Simulation summary

HSE12s gives Ti<sub>2</sub>TaCu<sub>3</sub> (#47) (remark: doubtful: it relaxed to a cell whose proportions differ from the given one's by over 8%) a frequency of the lowest Γ-point optical mode (negative values denote imaginary frequencies) of 60.49 cm^-1.
PET-OMAD-S (machine-learned potential) gives As<sub>2</sub>Al<sub>2</sub>N<sub>3</sub>P (#25) a cell volume per atom of 14.1 Å3/atom.
HSE12 predicts that NbRhCu<sub>4</sub> (#216) (at 3 GPa) has a calculated band-gap energy of 0.00 eV.
evGW0@r2SCAN predicts that BaBO<sub>3</sub> (#1) (at 4.5 GPa) has a calculated smallest direct gap of 6.655 eV.
DFT-r2SCAN predicts that YNiSi<sub>2</sub> (#38) (remark: without LO-TO splitting) has a highest-frequency Γ mode without LO–TO splitting of 549 cm^-1.
vdW-DF3-opt1 predicts that AuAg (#129) has a density of states within about 0.2 eV of the Fermi energy of 0.294 states/eV per atom and an average v<sub>F</sub> of 11.43 10⁵ m/s.
DFT-HSE06 gives Ca<sub>3</sub>PtAl<sub>3</sub>Sn<sub>2</sub> (#189) (remark: doubtful: it includes the strain energy of another functional's geometry) a heat of formation of -0.71 eV atom⁻¹.
optB88-vdW predicts that B<sub>2</sub>PSb (#160) (-1% uniaxial strain along [11-20]) has a ΔE vs. the undeformed cell of 1.208 meV/atom and a stress along the uniaxial loading direction (positive for tension) of -2.537 GPa.
vdW-DF2 gives TaNi<sub>2</sub>Si<sub>2</sub> (#139) a cell volume per atom of 13.7 Å3/atom.
MACE-MPA-0 (machine-learned potential) gives HfNi<sub>2</sub>Cu (#139) a stiffness matrix element C44 of 102.9 GPa, a Poisson's ratio (Hill) of 0.315, a longitudinal sound velocity v<sub>l</sub> (polycrystalline) of 4.823 km/s, a transverse sound velocity v<sub>t</sub> of the polycrystalline aggregate of 2.505 km/s and a Debye temperature (elastic) of 351.4 K.
r2SCAN+rVV10 predicts that Ga<sub>3</sub>B<sub>2</sub>As<sub>5</sub> (#44) has a calculated smallest direct gap of 0.952 eV.
SevenNet-l3i5 (machine-learned potential) gives Sr<sub>3</sub>CaAu<sub>4</sub>As<sub>4</sub> (#12) (remark: doubtful: the cell and its end members may not have kept one structure) a ΔH<sub>mix</sub> relative to SrAuAs (P63/mmc) and CaAuAs (P63/mmc) of 1.667 meV/atom.
DFT-PBEsol gives ZnCdBr<sub>4</sub> (#17) a frequency of the lowest Γ-point optical mode (negative values denote imaginary frequencies) of 23.01 cm^-1, an orientationally averaged electronic relative permittivity ε<sub>r</sub>,∞ of 3.598 and a n<sub>∞</sub> (orientational average) of 1.897.
r2SCAN+rVV10 predicts that 2H-PbI2 (P-3m1) (remark: without LO-TO splitting) has a highest-frequency Γ mode without LO–TO splitting of 114 cm^-1. Experimentally, PbI2 (P-3m1) has a highest zone-centre phonon of 93.97 cm⁻¹ (film, Raman spectroscopy).
MACE-MPA-0 (machine-learned potential) gives AgCuHgSnS<sub>4</sub> (#82) (+1% biaxial strain in the (100) plane) a frequency of the lowest Γ-point optical mode (negative values denote imaginary frequencies) of 34.97 cm^-1.
PET-OMat-S (machine-learned potential) gives LaTaN<sub>2</sub>O (#26) a Voigt–Reuss–Hill shear modulus of 81.53 GPa, an aggregate Young's modulus Y (VRH) of 208.4 GPa, a Poisson's ratio (Hill) of 0.278, a longitudinal sound velocity v<sub>l</sub> (polycrystalline) of 5.455 km/s, a transverse sound velocity v<sub>t</sub> of the polycrystalline aggregate of 3.024 km/s and a Debye temperature (elastic) of 420.6 K.
DFT (LDA) gives ScRhAgAu (Pmmm) a calculated band-gap energy of 0.00 eV.
DD-RSH-CAM predicts that 2H-cuprous aluminate (+1% biaxial strain in the (11-20) plane) has a calculated smallest direct gap of 5.078 eV.
DFT-HSE06 predicts that rock-salt ZrN (Fm-3m) (+4.5% shear strain between [001] and [110]) has a calculated band-gap energy of 0.00 eV. Experimentally, unstrained ZrN (Fm-3m) has a band gap of 0 eV (a metal, no gap).
SevenNet-0 (machine-learned potential) predicts that Mo<sub>5</sub>PtAl<sub>2</sub> (#115) has a stiffness matrix element C44 of 42.52 GPa, a Poisson's ratio (Hill) of 0.365, a longitudinal sound velocity v<sub>l</sub> (polycrystalline) of 6.001 km/s, a transverse sound velocity v<sub>t</sub> of the polycrystalline aggregate of 2.769 km/s and a Debye temperature (elastic) of 373.0 K.
r2SCAN+D3(BJ)-ATM predicts that Ba<sub>4</sub>Zn<sub>3</sub>HgAs<sub>4</sub> (#1) (remark: doubtful) has an orientationally averaged effective hole mass (harmonic average) of 0.875 mₑ.
DFT-HSE06 gives NaO<sub>3</sub> (sodium ozonide) (#4) (at 20 GPa) (remark: doubtful: the cell's symmetry or starting geometry may have kept it from a lower structure) a cell volume per atom of 9.2 Å3/atom. Experimentally, NaO3 (Imm2) at ambient pressure has a volume of 13.33 Å³/atom (diffraction).
DFT-PBEsol gives SrAu2GaSn (I-4m2) a density of states within about 0.2 eV of the Fermi energy of 0.439 states/eV per atom, a Voigt–Reuss–Hill shear modulus of 20.29 GPa, an aggregate Young's modulus Y (VRH) of 55.70 GPa, a stiffness matrix element C11 of 91.94 GPa, a stiffness matrix element C12 of 52.18 GPa and a stiffness matrix element C13 of 69.08 GPa.
DFT-PBEsol predicts that Pb<sub>3</sub>CdSe<sub>2</sub>Te<sub>2</sub> (#166) has an orientationally averaged effective hole mass (harmonic average) of 0.377 mₑ.
PBEsol+DMFT gives Ca<sub>2</sub>NiRh (#71) a largest screened d-shell local moment in the paramagnetic phase of 0.135 Bohr magnetons, a largest equal-time local magnetic moment of any d shell of 0.924 Bohr magnetons and a mass enhancement m*/m of 1.273.
vdW-DF2 predicts that La2Ni2AsSb (Amm2) has a cell volume per atom of 24.3 Å3/atom.
DFT-PBEsol predicts that beta-bismuth tetratitanate has a frequency of the lowest Γ-point optical mode (negative values denote imaginary frequencies) of -25.64 cm^-1.
DFT (LDA) predicts that MgCN<sub>2</sub> (magnesium cyanamide) (#166) (+2.25% biaxial strain in the (0001) plane) has a ΔE vs. the undeformed cell of 5.138 meV/atom and an average in-plane stress (σ<sub>xx</sub> + σ<sub>yy</sub>)/2 (tensile > 0) of 3.922 GPa.
DFT-r2SCAN gives ZrAgIn<sub>2</sub> (#123) a heat of formation of -0.32 eV atom⁻¹.
PBEsol+U+SOC predicts that Li<sub>2</sub>NiO<sub>2</sub> (#164) has a maximum site-projected spin moment of 1.760 Bohr magnetons and a maximum absolute local orbital moment of 0.184 Bohr magnetons.
DFT-r2SCAN gives MnCo<sub>3</sub>B<sub>2</sub> (#42) a heat of formation of -0.28 eV atom⁻¹.
DFT (LDA) gives VWS₄ (#38) (in the unit cell of NbWS₄) a density of states within about 0.2 eV of the Fermi energy of 0.425 states/eV per atom, a degree of spin polarisation around E<sub>F</sub> of -33.57 % and a maximum site-projected spin moment of 0.519 Bohr magnetons.